crystal & symmetry & experimental value & method & remark & result \\
\hline
Hg$_{3}$AsI$_{3}$ & Pm & - & r2SCAN+rVV10 & - & m$_{h}$* (∥ b) 0.14 mₑ; hole mass 7° off the c-axis 1.3 mₑ; m$_{h}$* (7° from a*) 5.2 mₑ \\
NiIrSi$_{2}$ & Pmm2 & - & r2SCAN & - & Ni 3d PDOS per atom integrated over occupied states 8.9; mean energy of the filled nickel 3d states measured from the Fermi level -2.53 eV; Ir 5d PDOS per atom integrated over occupied states 8.1; mean energy of the filled iridium 5d states measured from the Fermi level -4.11 eV; Si 3p PDOS per atom integrated over occupied states 2.8; mean energy of the filled silicon 3p states measured from the Fermi level -5.36 eV \\
C$_{5}$H$_{5}$CdCl$_{3}$N$_{4}$ & P2$_{1}$/c & - & r2SCAN+rVV10 & - & calculated smallest direct band-gap energy E$_{g}$,dir 3.41 eV \\
CoGaTeO$_{6}$ & P4$_{2}$nm & - & r2SCAN+U & - & zz component of the Co electric-field-gradient tensor in its principal axis system -1.47 ×10²¹ V/m²; cobalt electric field gradient (EFG) asymmetry parameter 0.24; size of the Co NMR quadrupolar coupling C$_{Q}$ 14.9 MHz; highest NQR transition frequency for Co 3.18 MHz; zz component of the Ga electric-field-gradient tensor in its principal axis system -2.21 ×10²¹ V/m²; gallium electric field gradient (EFG) asymmetry parameter 0.50 \\
LaRh3Sb & Imma & - & r2SCAN & - & unscreened intraband plasma energy 3.56 eV; minimum unscreened ħω_p over polarizations 3.28 eV; lowest bulk plasmon energy 11.78 eV; plasmonic quality factor −ε$_{1}$/ε$_{2}$ at 633 nm 0.17; solar absorptance α$_{s}$ (opaque) 40 %; luminous transmittance T$_{lum}$ for a 10 nm thin film 23 % \\
ScV$_{2}$Ru$_{3}$ & P4/mmm & - & r2SCAN & - & spontaneous magnetization 0.092 T; electron spin polarisation at ε$_{F}$ 53 % \\
Ti7VN8 & Fm-3m & - & r2SCAN & - & E$_{f}$ -1.86 eV atom⁻¹ \\
CoC$_{4}$N$_{2}$H$_{4}$Cl$_{2}$ & Cmmm & - & r2SCAN+rVV10 & - & magnetic moment 0.00 μ_B/atom \\
Ba3Pt2Zn3 & Cmcm & - & r2SCAN & - & total DOS at the Fermi energy calculated with SOC 0.59 per eV per atom \\
Mn$_{2}$VAl & P4/mmm & - & r2SCAN & - & shortest Mn–Al bond length 2.62 angstrom; shortest Mn–V bond length 2.62 angstrom \\
Y$_{2}$Ru & I4/mmm & - & r2SCAN+rVV10 & - & L* 75; CIE 1976 a* coordinate 1; b* coordinate in CIELAB colour space 5; CIELAB chroma 5 \\
face-centered cubic metallic rhodium & - & longitudinal speed of sound = 6 km/s (polycrystal), transverse speed of sound = 3465 m/s (polycrystal, 293 K), Debye temperature = 480 K (fcc) & r2SCAN & metallic, and in good metals electrons carry most of the heat & electronic contribution to the thermal conductivity at 300 K (Wiedemann–Franz law) 160 W/m·K; ratio of bulk modulus to shear modulus 1.75; longitudinal wave speed c$_{L}$ 6.34 km s⁻¹; transverse speed of sound 3.61 km s⁻¹; Debye sound velocity v$_{D}$ 4.01 km s⁻¹; Θ$_{D}$ 499 K; lower limit of lattice thermal conductivity 1.3 W/m·K \\
Zn$_{3}$In$_{2}$F$_{8}$ & C2/m & - & r2SCAN+rVV10 & - & mean Bader atomic volume of zinc 8.6 Å³; mean Bader atomic volume of indium 35.0 Å³; mean Bader atomic volume of fluorine 14.6 Å³ \\
LaYIrGa & Amm2 & - & r2SCAN & - & Ir 5d PDOS per atom integrated over occupied states 8.1; mean energy of the filled iridium 5d states measured from the Fermi level -2.47 eV; Ga 4s PDOS per atom integrated over occupied states 1.2; mean energy of the filled gallium 4s states measured from the Fermi level -6.60 eV; Ga 4p PDOS per atom integrated over occupied states 2.4; mean energy of the filled gallium 4p states measured from the Fermi level -2.12 eV \\
Cs$_{3}$Ce$_{2}$ScS$_{6}$ & C2/m & - & r2SCAN+rVV10 & - & spontaneous magnetization 0.066 T \\
CsLiCeCl$_{5}$ & C2/c & - & r2SCAN+U & - & size of the Li NMR quadrupolar coupling C$_{Q}$ 0.021 MHz; highest NQR transition frequency for Li 0.012 MHz \\
defect chalcopyrite ZnGa2Te4 & I-4 & - & r2SCAN shifted to the HSE06 gap+SOC & - & calculated absorption edge offset above E$_{g}$ 0.38 eV; direct absorption edge (α = 10 μm⁻¹) 2.45 eV; absorption coefficient at 589 nm from direct transitions 1.4 per μm; ideal solar cell efficiency for a 0.5 μm thick absorber with direct absorption only 20.3 % \\
Li$_{2}$MnGeO$_{4}$ & Pmn2$_{1}$ & - & r2SCAN+U & - & Mn 3d PDOS per atom integrated over occupied states 5.2; barycentre of the filled part of the Mn 3d band referenced to the valence band edge E$_{v}$ -1.92 eV; Ge 4s PDOS per atom integrated over occupied states 0.5; barycentre of the filled part of the Ge 4s band referenced to the valence band edge E$_{v}$ -7.36 eV; Ge 4p PDOS per atom integrated over occupied states 1.0; barycentre of the filled part of the Ge 4p band referenced to the valence band edge E$_{v}$ -4.64 eV \\
Ti$_{3}$Rh$_{2}$Au & P4/mmm & - & r2SCAN & - & real dielectric function ε$_{1}$(633 nm) -3.0; ε$_{2}$ at 633 nm 17 \\
AgMnBrCl$_{6}$ & C2 & - & HSE06 & - & calculated smallest direct band-gap energy E$_{g}$,dir 1.17 eV \\
Fe$_{2}$IrPt$_{6}$ & Fmmm & - & r2SCAN & - & Fe 3d partial density of states at the Fermi level per eV per Fe atom 0.47; Ir 5d partial density of states at the Fermi level per eV per Ir atom 1.04; Pt 5d partial density of states at the Fermi level per eV per Pt atom 0.52 \\
Li$_{2}$RhGa & F-43m & - & r2SCAN & - & interband ε$_{2}$ at 0.5 eV 37; interband ε$_{2}$ at 0.75 eV 44; interband ε$_{2}$ at 1 eV 20; interband ε$_{2}$ at 1.25 eV 17; interband ε$_{2}$ at 1.5 eV 13; interband ε$_{2}$ at 2 eV 13 \\
LaNi$_{3}$In$_{2}$ & P-62m & - & r2SCAN & - & shortest Ni–In bond length 2.54 angstrom; minimum Ni–Ni interatomic distance 2.55 angstrom; shortest La–Ni bond length 2.87 angstrom \\
KBiS2 & R-3m & band gap = 1.55 eV (powder, diffuse reflectance); KBiS2 (alloy, Fm-3m): band gap = 1.23 eV (diffuse reflectance) & GW (G0W0 from r2SCAN) & - & calculated smallest direct band-gap energy E$_{g}$,dir 2.69 eV; quasi-particle pole strength at the valence band top 0.75; quasiparticle weight at the conduction band minimum 0.80; calculated E$_{g}$^SOC 1.78 eV; calculated smallest same-k valence-to-conduction gap with SOC 2.11 eV \\